Calculated properties

CdMgSe2 in P4/mmm
functional: HSEsol
remark: without LO-TO splitting
highest Γ-point phonon frequency: 183 cm⁻¹

TlLi2AsO4 in I-42m
functional: MACE-MPA-0 (machine-learned potential)
remark: without LO-TO splitting
highest Γ-point phonon frequency: 749 cm⁻¹

A15 SnV3, uniaxial strain ∥ [110]: -1.5%
functional: GAM
remark: without LO-TO splitting
highest Γ-point phonon frequency: 281 cm⁻¹

SO2 in Aea2
functional: HSE06+D3(BJ)
remark: without LO-TO splitting
highest Γ-point phonon frequency: 1377 cm⁻¹
experimental value: highest zone-centre phonon = 1322 cm⁻¹ (infrared absorption)

In2ZnS2Se2 in P1, at p = 4 GPa
functional: GGA-PBEsol
remark: without LO-TO splitting
highest Γ-point phonon frequency: 329 cm⁻¹

Ga2In2AsSb3 in P-4m2
functional: PET-OMAD-S (machine-learned potential)
remark: without LO-TO splitting
highest Γ-point phonon frequency: 212 cm⁻¹

SnYLa2N in P4/mmm
functional: GGA-PBEsol
remark: without LO-TO splitting
highest Γ-point phonon frequency: 365 cm⁻¹

AuPt4 in I4/m
functional: HSE
remark: doubtful: it relaxed to a cell whose proportions differ from the given one's by over 8%; without LO-TO splitting
highest Γ-point phonon frequency: 167 cm⁻¹

TaCr2N in Cmmm
functional: r²SCAN
remark: without LO-TO splitting
highest Γ-point phonon frequency: 637 cm⁻¹

V2NbC2 in R-3m
functional: GGA-PBEsol
remark: without LO-TO splitting
highest Γ-point phonon frequency: 644 cm⁻¹

CoHfGe2 in P4/nmm, +3% (110) biaxial strain
functional: HSE
remark: without LO-TO splitting
highest Γ-point phonon frequency: 320 cm⁻¹

Zn5Mg3S7Se in P3m1
functional: PET-MAD-S 1.6 (machine-learned potential)
remark: without LO-TO splitting
highest Γ-point phonon frequency: 418 cm⁻¹

InAl4P4As in R3m
functional: r²SCAN
remark: without LO-TO splitting
highest Γ-point phonon frequency: 471 cm⁻¹

WC-type MoN, shear strain of +2.4% between the [11-20] and [0001] directions
functional: DFT-LDA
remark: without LO-TO splitting
highest Γ-point phonon frequency: 560 cm⁻¹

L12 Pd3Fe in Pm-3m
functional: HSE
remark: without LO-TO splitting
highest Γ-point phonon frequency: 220 cm⁻¹

Cu2Ni3Ba in P6/mmm
functional: GGA-PBEsol
remark: without LO-TO splitting
highest Γ-point phonon frequency: 277 cm⁻¹